DFT-r2SCAN run on Mg2ZnSb2 in No. 72 finished: bulk modulus B0 = 48 GPa
r²SCAN+rVV10 run on BiIn3S6 in No. 11 finished: stiffness matrix element C46 = -3.2 GPa
DFT-r2SCAN run on Nb2W3Mo2 in No. 166 finished: absolute value of the nuclear quadrupole coupling constant of molybdenum = 0.153 MHz, highest-frequency Mo NQR line = 0.046 MHz
r²SCAN+U run on AlTiW2O8 in No. 2 finished: VB1–VB2 splitting in the spin channel of the VBM = 0.09 eV
r²SCAN+rVV10 run on Mn2PtSe6 in No. 12 finished: E_f = -0.58 eV/atom
DFT-r2SCAN run on LaSc3 in P-6m2 finished: imaginary part of the interband dielectric function at 0.5 eV = 72, imaginary part of the interband dielectric function at 0.75 eV = 64, imaginary part of the interband dielectric function at 1 eV = 39, imaginary part of the interband dielectric function at 1.25 eV = 31, imaginary part of the interband dielectric function at 1.5 eV = 31, imaginary part of the interband dielectric function at 2 eV = 20
DFT-r2SCAN run on LaPtGa2Ge in No. 107 finished: absolute value of the nuclear quadrupole coupling constant of gallium = 46.3 MHz, highest-frequency Ga NQR line = 23.6 MHz, principal EFG component Vzz at the Ge site = -4.35 ×10²¹ V/m², asymmetry parameter of the electric field gradient at Ge = 0.00, absolute value of the nuclear quadrupole coupling constant of germanium = 20.6 MHz, highest-frequency Ge NQR line = 3.43 MHz
DFT-r2SCAN run on ScMg2CBi in P4/mmm finished: stiffness matrix element C11 = 156 GPa, stiffness matrix element C12 = 47.7 GPa, stiffness matrix element C13 = 41.2 GPa, stiffness matrix element C33 = 184 GPa, stiffness matrix element C44 = 73.8 GPa, stiffness matrix element C66 = 74.4 GPa
DFT-r2SCAN run on ZnGa2Se2S2 in No. 5 finished: pressure coefficient of the band gap dE_g/dP = 75.6 meV/GPa, computed derivative of the band gap with respect to ln V = -3.62 eV, computed change in the smallest direct energy gap per unit volumetric strain = -3.62 eV, bulk modulus = 47.8 GPa
DFT-r2SCAN run on K4RuO5 in No. 5 finished: magnetic moment = 0.00 μB/atom
r²SCAN+rVV10 run on Ca3Cu2Sn2P4 in No. 164 finished: imaginary part of the interband dielectric function at 3 eV = 16, imaginary part of the interband dielectric function at 5 eV = 8.8
DFT-r2SCAN run on VNi5Al4 in No. 123 finished: cell volume per atom = 11.8 Å³ per atom
r²SCAN+rVV10 run on TlPaI6 in No. 12 finished: average QTAIM atomic volume of Tl = 33.2 Å³, average QTAIM atomic volume of Pa = 20.8 Å³, average QTAIM atomic volume of I = 51.3 Å³
DFT-r2SCAN run on MnCo2Zn in No. 44 finished: mean net atomic charge of Mn from Bader analysis = 0.48 e, mean net atomic charge of Co from Bader analysis = -0.23 e, mean net atomic charge of Zn from Bader analysis = -0.03 e
GW (G0W0@r²SCAN) run on Al5C3N in No. 194 finished: computed E_gap = 2.66 eV; vs experiment: Al5C3N (alloy, P63/mmc): band gap = 2.2 eV
DFT-r2SCAN run on Fe5Ga in No. 65 finished: spontaneous magnetization = 2.11 T, spin polarization of the density of states at the Fermi level = -34 %